Computed values

TPSSh run on AlAsGaSb (P3m1), at 2 GPa finished: theoretical smallest direct gap = 1.028 eV
HSE06 run on 8H-ZnS (P63mc) finished: theoretical smallest direct gap = 3.412 eV [observed: band gap = 3.83 eV (8H)]
HSE06 run on sphalerite-type CdTe, -1% biaxial strain in the (111) plane finished: theoretical smallest direct gap = 1.532 eV [observed: unstrained CdTe (zinc blende, F-43m): band gap = 1.5 eV]
r²SCAN run on Ga₂GeO₄ (Ama2), +1% biaxial strain in the (010) plane finished: theoretical smallest direct gap = 3.916 eV
HSE06+D3(BJ) run on Bi2Se2Te (R3m) finished: theoretical smallest direct gap = 0.492 eV, energy relative to the R-3m structure = -41.47 meV/atom [observed: Bi2Se2Te (alloy, R-3m): band gap = 0.25 eV (ARPES at 10-80 K)]
N12 run on ferroelectric LiNbO₃ (R3c), -0.5% biaxial strain in the (11-20) plane finished: theoretical smallest direct gap = 3.705 eV [observed: unstrained LiNbO3 (R3c): smallest direct gap = 4.0 eV (single crystal, 298 K, direct transition)]
DD-r2SCANH run on AgCdCuSe₄Si (I-4) finished: theoretical smallest direct gap = 1.467 eV
WC run on RuSeTe (Pmn2₁) finished: theoretical smallest direct gap = 0.831 eV
LDA (VWN) run on BiCsLi₄RbSb (Pmm2), at 8 GPa finished: theoretical smallest direct gap = 0.900 eV
DD-PBE0 run on F₆LiP (Fm-3m) finished: theoretical smallest direct gap = 15.33 eV
HSE06 run on CaNaP (P4/nmm) finished: theoretical smallest direct gap = 2.096 eV
HSE06 run on La₂LuO₆Y (P2₁/c) finished: theoretical smallest direct gap = 6.432 eV